Computed values

crystal, symmetry, theory, remark, calculated bandgap [eV], experiment
RaSiO2S, P212121, an optimally tuned hybrid with spin-orbit coupling, -, 6.55, -
CsMn3CuAs3, Pmm2, r2SCAN, -, 0.00, -
KHgP, P-6m2, HSEsol, -, 0.00, -
Ag2SrSnSe4, I222, HSE06, -, 0.72, -
Nd2O2S, P-3m1, HSE06, 4f levels left out, 3.93, optical gap 4.28 eV (at an unstated temperature)
YInSe2, R-3m, HSE06, -, 1.17, -
CuSnVS4, Imma, r2SCAN, -, 0.00, -
CuI2, C2/m, HSE06, -, 0.19, -
Li2Ca2MgO4, R-3m, r2SCAN, -, 5.19, -
PtSi2O6, P-1, r²SCAN+rVV10, -, 2.09, -
Na3VO4, P-43n, r2SCAN, -, 4.16, -
Tl2TeS2, Cmc21, HSEsol, -, 0.73, -
NiCoO2, P4/mmm, HSE06, -, 3.74, -
Ca9Si3Sb2, I-4m2, HSE06, -, 1.20, -
K2CdZnP2, Ibam, HSE06, -, 1.39, -
montroydite (HgO), Pnma, HSE06, -, 2.93, band gap 2.2 eV (at an unstated temperature)
TiGeBr6, R3, HSE06+D3, -, 1.90, -
CuNbN2, R-3m, HSE06, -, 1.28, optical gap 1.3 eV (optical absorption onset)
Ag2InGaTe4, I-4, G0W0 with spin-orbit coupling, -, 0.99, "AgGa0.5In0.5Te2 (alloy, I-42d): band gap 1.16 eV (film, 295 K, optical absorption edge)"
BaAuSb, P63/mmc, HSE06, -, 0.00, -
InAlN2, I-42d, HSE06, -, 2.58, "Al0.5In0.5N (alloy, wurtzite, P63mc): optical gap 2.56 eV (film, sputtered on sapphire, degenerate n-type 10^20-10^21 cm-3, Burstein-Moss shifted)"
Tl2SnBr6, Fm-3m, an optimally tuned hybrid with spin-orbit coupling, -, 3.12, -
defect chalcopyrite CdIn2Te4, -, rev-vdW-DF2, -, 0.70, "band gap 1.2 eV (295 K, photocurrent spectroscopy)"
NaBaCaNbO5, P4/nmm, r2SCAN, -, 3.81, -